First-principles data

crystal; symmetry; case; method; V/N [Å³/atom]; measured
ramsdellite titania; Pnma, No. 62; at 10 GPa; PBEsol+U; 10; TiO2 (Pnma) at ambient pressure: volume 11.43 Å³/atom (diffraction)
rhombohedral bismuth triselenide; -; +2.4% [11-20] uniaxial strain; HSE06+D3(BJ); 27; unstrained Bi2Se3 (R-3m): volume 28.38 Å³/atom (diffraction)
intermetallic MgY2Ag; P4/mmm, No. 123; -; vdW-DF3-opt1; 24; -
PdSiTe; F-43m; -; r2SCAN; 21; -